Computed values

According to rVV10, RbVOBr3Cl (space group P1, #1) has a theoretical band-gap energy of 0.84 eV.
At the HISS level, LaHfRh2 (space group P4/mmm) shows a theoretical band-gap energy of 0.00 eV.
According to RS-DDH, SrCaMgSe3 (space group C2/c, #15) has a theoretical band-gap energy of 3.49 eV.
According to HSE06 hybrid DFT, Au2ZnSiTe4 (space group I-4, #82) (on the lattice of Ag2ZnSiTe4) has a theoretical band-gap energy of 0.51 eV.
According to GW (G₀W₀@r2SCAN), ordered Ag2ZnSiSe1.5S2.5 (space group P1, #1) (+1.5% uniaxial strain along [100]) has a theoretical band-gap energy of 2.53 eV.
At the HSE06 hybrid DFT level, CaCu (space group Cmcm, #63) (on the lattice of CaAu) shows a theoretical band-gap energy of 0.00 eV.
According to vdW-DF-cx, PdPt2Cu (space group P4/mmm, #123) has a theoretical band-gap energy of 0.00 eV.
According to r2SCAN+SOC, Rb2MoCl4Br2 (space group I4/mmm, #139) (remark: doubtful: the gap is so narrow that the bands may be crossed or inverted) has a theoretical band-gap energy of 0.02 eV.
At the HSE06 hybrid DFT level, hexagonal Co2Ge (space group P6_3/mmc, #194) shows a theoretical band-gap energy of 0.00 eV. Experimentally, it has a band gap of 0 eV (hexagonal, metallic, no gap).
According to HSE06 hybrid DFT, In4GaN4Sb (space group R3m) has a theoretical band-gap energy of 0.00 eV.
According to HSE06 hybrid DFT, BC8 Si (at 1.5 GPa) has a theoretical band-gap energy of 0.00 eV. When Si (Ia-3) at ambient pressure is measured, the band gap is 0.03 eV (far-infrared transmission).
According to HSE06 hybrid DFT, YScAg2 (space group P4/mmm, #123) has a theoretical band-gap energy of 0.00 eV.